Simulation summary

Experiment gives ScNbO4 (monoclinic wolframite-type, P2/c) at ambient pressure a band gap of 4.8 eV (powder, UV-vis diffuse reflectance).
Task: estimate the DFT-PBE result for ScNbO4 in P-4m2 (under 20 GPa pressure).
Answer: theoretical smallest direct gap 2.398 eV

As measured, unstrained CdTe (F-43m) has a volume of 34.01 Å³/atom (diffraction).
Q: What does PET-OMAD-S (machine-learned potential) give for zinc-blende CdTe in F-43m (+0.5% uniaxial strain along [001])?
A: The volume is 34 Å³ per atom.

Task: estimate the rev-vdW-DF2 result for W3ReS4Se4 in P3m1.
Answer: volume 19 Å³ per atom

Experiment gives unstrained MnCl2 (R-3m) a bulk modulus of 17.8 GPa.
Task: estimate the vdW-DF-C09 result for CdCl2-type MnCl2 in R-3m (on the lattice of CdCl2).
Answer: bulk modulus 15 GPa